Calculated properties

Compound; Symmetry; System; Method; Result; expt.
CsHfF5; Pnma; -; DFT-r2SCAN; electronic permittivity by r2SCAN 2.10; -
ScNiPt6; Fm-3m; -; DFT-r2SCAN; "largest atomic moment 1.13 μB; size of the spin polarisation at Fermi level 9 %"; -
CuCr2S4; Pnnm; -; DFT-PBE; volume 18.0 Å³/atom; CuCr2S4 (Fd-3m): volume = 16.91 Å³/atom (diffraction)
CdThBr6; P-31c; -; r²SCAN+D4; volume 34.8 Å³/atom; -
TiF3; C2/c; -; r²SCAN+U; "largest atomic moment 0.72 μB; magnetisation 0.21 T; lead of parallel spins over the best other order 3 meV per magnetic atom"; -
PdAuSb4; P2/m; -; DFT-r2SCAN; volume 25.2 Å³/atom; -
CaBi2S4; R-3m; -; r²SCAN+rVV10; "density 5.48 g/cm³; energy above competing phases 38 meV/atom; cohesive energy 3.80 eV/atom"; -
Cs2MgI2Cl4; P4/mmm; -; DFT-HSE06; calculated band gap 2.99 eV; -
LuRhGe2; Immm; -; DFT-r2SCAN; net moment 0.00 μB/atom; -
CsCd4Sb3; P4/mmm; -; r²SCAN+rVV10; "density 6.20 g/cm³; energy above competing phases 2 meV/atom; cohesive energy 2.09 eV/atom"; -
hcp FeH; P6_3/mmc; -; DFT-r2SCAN; energy of formation 0.07 eV/atom; -
LaPd2In; R-3m; no spin; DFT-r2SCAN; energy of formation -0.83 eV/atom; -
Co3Ti2O8; Imm2; -; r²SCAN+rVV10; "density 4.94 g/cm³; energy above competing phases 137 meV/atom; cohesive energy 5.84 eV/atom"; -
Th3Al4; Immm; -; DFT-r2SCAN; calculated band gap 0.00 eV; -
Gd2Th5O13; P1; -; DFT-r2SCAN; energy of formation -4.03 eV/atom; -
Ag3SeF; R3; -; DFT-HSE06; calculated band gap 1.19 eV; -
SrAgGe; P63/mmc; no spin; DFT-r2SCAN; "density 5.72 g/cm³; cohesive energy 3.30 eV/atom; states at Fermi level 1.13 per eV per atom"; -
KB3O5; P2_1/c; -; r²SCAN+rVV10; bulk modulus 43 GPa; -
CsInI2; Fm-3m; -; r²SCAN+rVV10; energy of formation -1.10 eV/atom; -
CaFeF5; C2/c; -; r²SCAN+U; mass that the first step gives off as F2 10.0 %; -
monoclinic NaSbS2; -; -; DFT-r2SCAN; "density 3.56 g/cm³; energy above competing phases -58 meV/atom; cohesive energy 3.19 eV/atom"; NaSbS2 (β, NaCl type, high-temperature modification, Fm-3m): density = 3.6 g/cm³ (X-ray density)
VBr5; C2/m; -; r²SCAN+D4; net moment 0.00 μB/atom; -
Ag2HgBr4; Cmmm; -; r²SCAN+rVV10; bulk modulus 34 GPa; -
NdSnSb2; Cmcm; without spin polarization; r²SCAN+rVV10; energy of formation -0.66 eV/atom; -
FeNiSiP; P2_1/m; -; DFT-r2SCAN; "largest atomic moment 1.14 μB; magnetisation 0.00 T; size of the spin polarisation at Fermi level 0.0 %; lead of parallel spins over the best other order -26 meV per magnetic atom"; -
BaHgO2; P6_3/mmc; -; r²SCAN+rVV10; energy of formation -1.79 eV/atom; -
ordered Mg0.2Cd0.8O; I-4; -; r²SCANh; calculated band gap 1.40 eV; -
K3Ra2BaSb3; Imm2; -; DFT-r2SCAN; calculated band gap 1.27 eV; -
CeScPaO6; Cmcm; -; r²SCAN+U; "density 7.62 g/cm³; energy above competing phases 27 meV/atom"; -
C12N8S2; Pnnm; -; r²SCAN+D4; "density 1.70 g/cm³; energy above competing phases 451 meV/atom"; -
Th2In; I4/mcm; -; DFT-r2SCAN; energy of formation -0.28 eV/atom; -
CuMnF4; I4/mcm; compare: mixture; DFT-PBEsol; "volume in PBEsol 11.03 Å³ per atom; formation energy in PBEsol -1.851 eV per atom; largest moment on an atom in PBEsol 4.17 μB"; -